DFT results

[HSE06] AuCu3-type PuAl3 (remark: not the ground state): mean density of states in a window of roughly ±0.2 eV centred on E_F = 0.931 states/eV per atom, degree of spin polarisation around E_F = 59.87 %, C44 = 61.82 GPa, maximum atom-resolved spin moment = 4.838 μB
[LDA] Hg2ZnS2Se [I4mm]: mean density of states in a window of roughly ±0.2 eV centred on E_F = 0.339 states/eV per atom
[mBEEF] V3WC4 [P4/mmm]: mean density of states in a window of roughly ±0.2 eV centred on E_F = 0.516 states/eV per atom
[LDA] BaLaAl2O6 [P4/mmm]: mean density of states in a window of roughly ±0.2 eV centred on E_F = 0.745 states/eV per atom
[r2SCAN-L] CaAgSe2 [P4/mmm]: mean density of states in a window of roughly ±0.2 eV centred on E_F = 0.401 states/eV per atom, mean Fermi velocity ⟨v_F⟩ = 5.723 10⁵ m/s
[r2SCAN] AlInS2 [R-3m]: mean density of states in a window of roughly ±0.2 eV centred on E_F = 0.062 states/eV per atom, G_VRH = 24.68 GPa, VRH Young's modulus = 65.42 GPa, C11 = 119.7 GPa, C12 = 37.97 GPa, C13 = 31.57 GPa
[PBEsol] ZrTiSn2Se2 [P4mm], at 2 GPa: mean density of states in a window of roughly ±0.2 eV centred on E_F = 0.399 states/eV per atom
[optB88-vdW] SrAg4Zn [P-6m2] (remark: doubtful): mean density of states in a window of roughly ±0.2 eV centred on E_F = 0.449 states/eV per atom
[r2SCAN] MnAg2 [C2/m]: mean density of states in a window of roughly ±0.2 eV centred on E_F = 0.409 states/eV per atom, maximum atom-resolved spin moment = 4.134 μB
[PBEsol] Ni3Cu7 [C2/m], +2% biaxial strain in the (010) plane: mean density of states in a window of roughly ±0.2 eV centred on E_F = 0.629 states/eV per atom, E_strain = 4.024 meV atom⁻¹, mean in-plane stress σ_∥ (positive = tensile) = 2.784 GPa
[r2SCAN] Zr6N [P-31m], +0.5% uniaxial strain along [11-20]: mean density of states in a window of roughly ±0.2 eV centred on E_F = 0.767 states/eV per atom, E_strain = 0.227 meV atom⁻¹, longitudinal stress in uniaxial tension (+) or compression (−) = 0.766 GPa
[WC] NpAsTe [P4/nmm]: mean density of states in a window of roughly ±0.2 eV centred on E_F = 2.520 states/eV per atom, degree of spin polarisation around E_F = 92.09 %, maximum atom-resolved spin moment = 3.454 μB
[MGGAC] In4GeS3 [I4/mmm], at 2 GPa: mean density of states in a window of roughly ±0.2 eV centred on E_F = 0.255 states/eV per atom
[optB88-vdW] Zr2GaB [R-3m], -0.5% biaxial strain in the (11-20) plane: mean density of states in a window of roughly ±0.2 eV centred on E_F = 0.483 states/eV per atom, mean Fermi velocity ⟨v_F⟩ = 4.510 10⁵ m/s
[r2SCAN] SnCdTeSe [P4/mmm], at 3 GPa: mean density of states in a window of roughly ±0.2 eV centred on E_F = 0.154 states/eV per atom, mean Fermi velocity ⟨v_F⟩ = 8.122 10⁵ m/s
[SCAN] ZrTiTa2N4 [Pmm2], +2% biaxial strain in the (001) plane: mean density of states in a window of roughly ±0.2 eV centred on E_F = 0.337 states/eV per atom, E_strain = 17.00 meV atom⁻¹, mean in-plane stress σ_∥ (positive = tensile) = 12.66 GPa
[PBEsol] CaInVF6 [P312], +2% uniaxial strain along [0001], other dimensions held: mean density of states in a window of roughly ±0.2 eV centred on E_F = 0.909 states/eV per atom, degree of spin polarisation around E_F = 100 %, maximum atom-resolved spin moment = 1.853 μB, E_strain = -0.001 meV atom⁻¹, longitudinal stress in uniaxial tension (+) or compression (−) = 0.513 GPa
[WC] TaCo2 [Fd-3m], spins ferromagnetic: mean density of states in a window of roughly ±0.2 eV centred on E_F = 1.355 states/eV per atom, degree of spin polarisation around E_F = -19.57 %, maximum atom-resolved spin moment = 0.347 μB
[PBEsol] WMoCo [P3m1]: mean density of states in a window of roughly ±0.2 eV centred on E_F = 1.006 states/eV per atom, mean Fermi velocity ⟨v_F⟩ = 3.727 10⁵ m/s, degree of spin polarisation around E_F = 3.63 %, maximum atom-resolved spin moment = 0.798 μB
[r2SCAN] BaRu2Ge2 [Fddd], +1.5% biaxial strain in the (010) plane: mean density of states in a window of roughly ±0.2 eV centred on E_F = 0.269 states/eV per atom, E_strain = 5.046 meV atom⁻¹, mean in-plane stress σ_∥ (positive = tensile) = 2.517 GPa
[AM05] L12 Fe3Pt [Pm-3m]: mean density of states in a window of roughly ±0.2 eV centred on E_F = 1.120 states/eV per atom, mean Fermi velocity ⟨v_F⟩ = 2.990 10⁵ m/s, degree of spin polarisation around E_F = -41.85 %, maximum atom-resolved spin moment = 2.603 μB, total-energy difference E − E_P2/m = -21.71 meV atom⁻¹; vs observed: ordered moment 2.7 μB (for Fe)
[HSE06] L10 TiRh, +3% shear strain between [100] and [001]: mean density of states in a window of roughly ±0.2 eV centred on E_F = 0.748 states/eV per atom
[r2SCAN] MnNi5Fe2 [I4/mmm], -3% biaxial strain in the (001) plane: mean density of states in a window of roughly ±0.2 eV centred on E_F = 0.487 states/eV per atom, degree of spin polarisation around E_F = -49.05 %, maximum atom-resolved spin moment = 3.486 μB
[PBEsol] Ti3Co3GeSi2 [P-6]: mean density of states in a window of roughly ±0.2 eV centred on E_F = 0.776 states/eV per atom